First-principles data

Sn3HfS3Se5 (P3m1), (0001) biaxial strain, ε = +1% / rev-vdW-DF2 / mean atomic volume 25.1 Å3/atom
ZrSnSi2O8 (I-4), (001) biaxial strain, ε = +1.5% / SevenNet-0 (machine-learned potential) / mean atomic volume 10.3 Å3/atom
LuSeCl (Pmmn) / DFT-LDA / mean atomic volume 25.4 Å3/atom
Ba2CoPtN (P4/mmm), pressurized to 4 GPa / HISS / mean atomic volume 22.1 Å3/atom
HfZrSe4 (P2/m) / rev-vdW-DF2 / mean atomic volume 25.0 Å3/atom
NbW2Pt2Al4 (C222), at 4 GPa / SG4 / mean atomic volume 15.1 Å3/atom
TaTiPtAl3 (P6_3mc) / PET-MAD-S 1.6 (machine-learned potential) / mean atomic volume 15.4 Å3/atom
Pd8Sn3Pb (Pm), under uniaxial strain of -2% in the [100] direction / DFT (PBEsol) / mean atomic volume 16.6 Å3/atom
As4Te3S3 (Cm) / r2SCAN+D3(BJ) / mean atomic volume 25.3 Å3/atom
SnO2 (P1) / DFT (PBEsol) / mean atomic volume 26.8 Å3/atom [expt.: SnO2 (P42/mnm): volume = 11.92 Å³/atom (diffraction)]
PbCdSe2 (P3m1) / HSE06 hybrid DFT / mean atomic volume 33.7 Å3/atom
TiNbO4 (I-4m2) / DFT (PBEsol) / mean atomic volume 12.1 Å3/atom